compound	symmetry	case	method	volume [Å3/atom]	expt.
SrNbWTe$_{5}$	#2	-	r²SCAN	30.1	-
TiFe$_{2}$ZnC$_{2}$	#194	-	r²SCAN	10.5	-
Fe$_{4}$CuAl$_{8}$	#139	spin polarisation off	r²SCAN	12.3	-
Ag$_{5}$AlS$_{4}$	#4	-	r2SCAN+rVV10	19.7	-
Sc$_{3}$GaO$_{4}$	#11	-	r²SCAN	14.3	-
NiGeRuO$_{5}$	#9	-	r2SCAN+U	10.2	-
TiMo$_{4}$Ga$_{2}$	#47	-	r²SCAN	15.2	-
Au$_{3}$IrOF$_{4}$	#4	-	r²SCAN	15.8	-
SrLa$_{2}$MnO$_{6}$	#11	-	r2SCAN+U	13.6	-
Co$_{2}$N	#65	-	GGA-PBEsol	8.9	Co2N (Pnnm): volume 9.52 Å³/atom (diffraction)
NiSi$_{2}$S$_{5}$	#12	-	r2SCAN+rVV10	21.4	-
Li5Ni2Sc2RuO10	C2	-	r2SCAN+U	9.2	-
Al4O5	P21	-	r²SCAN	9.8	-
ordered Bi$_{2}$Te$_{0.5}$S$_{2.5}$	#62	-	r2SCAN+rVV10	27.2	-
Mn2TaGa	P4/mmm	-	r²SCAN	14.4	-
Mg$_{5}$SiP$_{2}$	#2	-	r2SCAN+rVV10	21.5	-
ScInHfS$_{5}$	#109	-	r2SCAN+rVV10	23.0	-
Bi2CuCoO6	P21/c	-	r2SCAN+U+rVV10	11.5	-
Ga3O2N	Cmce	-	r²SCAN	13.1	-
Au$_{2}$SnMoS$_{6}$	#1	-	r2SCAN+rVV10	22.7	-
RbLa2C6O6N6Cl	P63/m	-	r2SCAN+rVV10	13.0	-
Be$_{2}$AlGe$_{2}$N$_{5}$	#20	-	r²SCAN	9.5	-
RbRaAs	F-43m	-	r²SCAN	44.2	-
Li$_{2}$FeP$_{4}$O$_{12}$	#7	-	r2SCAN+U	11.9	-
Y$_{2}$Mo$_{3}$N$_{6}$	#193	-	r²SCAN	11.8	-
CaAgTe$_{2}$	#1	-	r²SCAN	29.6	-
MgMn$_{3}$Al$_{2}$Ge$_{2}$	#115	-	r²SCAN	15.2	-
Mn$_{5}$Si$_{3}$N$_{8}$	#81	-	r²SCAN	10.7	-
MnTiN$_{2}$	#33	-	r²SCAN	12.2	-
Cd2NiO2(OH)2	R-3m	-	r²SCAN	10.2	-
Ta$_{3}$Te$_{5}$	#12	-	r2SCAN+rVV10	26.4	-
ZnGaN$_{2}$	#166	-	r²SCAN	12.0	-